formula, space group, system, lab value, theory, remark, V/N [Å³ per atom]
cubic LaB₆, "Pm3̄m, No. 221", at 10 GPa, LaB6 (Pm-3m) at ambient pressure: volume 10.26 Å³/atom (diffraction), r²SCAN, -, 9.7
alpha-Mg₃Sb₂, -, -, volume 26.18 Å³/atom (diffraction), r²SCAN, -, 26.2
rock-salt KH, -, -, volume 23.15 Å³/atom (diffraction), PET-OMAD-S (machine-learned potential), -, 22.0
orthorhombic SrPd₂P₂, "Fmmm, No. 69", -, SrPd2P2 (I4/mmm): volume 17.48 Å³/atom (diffraction), PET-OMAD-S (machine-learned potential), -, 17.2
tetragonal Ti₂Ag, "I4/mmm, No. 139", -, -, r²SCAN, -, 17.1
cubic perovskite CsHgF₃, -, at 2.5 GPa, CsHgF3 (Pm-3m) at ambient pressure: volume 19.09 Å³/atom (diffraction), PET-OMAD-S (machine-learned potential), -, 18.3
rock-salt LaSb, -, -, volume 33.93 Å³/atom (diffraction), PBEsol, -, 33.6
ZnSe, -, +2% uniaxial strain along [001], unstrained ZnSe (F-43m): volume 22.76 Å³/atom (diffraction), PBE, -, 23.9
delta′-LiAl₃, -, -, -, PBEsol, -, 16.0
hexagonal Y₃ZrB₈, "P6/mmm, No. 191", -, -, PBEsol, -, 11.4
rhombohedral ScPt, "R3̄m, No. 166", -, ScPt (Pm-3m): volume 17.48 Å³/atom (diffraction), LDA, -, 16.8
cubic Sc₃TiRu₄, "Im3̄m, No. 229", -, -, PET-OMAD-S (machine-learned potential), -, 15.3
cubic Al₄PN₃, "P4̄3m, No. 215", -, -, PET-OMAD-S (machine-learned potential), -, 12.7
zinc-blende CdSe, F-43m, at 1 GPa, CdSe (P63mc) at ambient pressure: volume 28.05 Å³/atom (diffraction), PBEsol, -, 27.6
cuprite (Cu₂O), -, +0.5% biaxial strain in the (001) plane, unstrained Cu2O (Pn-3m): volume 12.96 Å³/atom (diffraction), PBEsol, -, 12.6
LiBSiO4, I-4, -, volume 9.29 Å³/atom (diffraction), PET-OMat-S (machine-learned potential), -, 9.7
NiAl5, P4/mmm, -, -, SevenNet-l3i5 (machine-learned potential), -, 14.8
tetragonal ordered ZnSe₀.₅Te₀.₅, "P4̄m2, No. 115", -, -, MACE-MPA-0 (machine-learned potential), -, 26.7
tetragonal InAl₂As₃, "I4̄m2, No. 119", -, -, PBEsol, -, 24.6
alpha-CsCl, -, -, volume 35.04 Å³/atom (diffraction), r²SCAN, -, 35.5
TiCu2Al, P4mm, -, TiCu2Al (Fm-3m): volume 13.66 Å³/atom (diffraction), EAM (force field), doubtful: it relaxed to a cell whose proportions differ from the given one's by over 8%, 14.7
zinc-blende ZnS, -, -, volume 19.09 Å³/atom (diffraction), PW91, -, 20.0
AlB2-type ZrB₂, -, +1% biaxial strain in the (10-10) plane, unstrained ZrB2 (P6/mmm): volume 10.18 Å³/atom (diffraction), MACE-MPA-0 (machine-learned potential), -, 10.6
cubic TaC, -, +3.6% uniaxial strain along [001], unstrained TaC (Fm-3m): volume 11.04 Å³/atom (diffraction), PBE, -, 11.5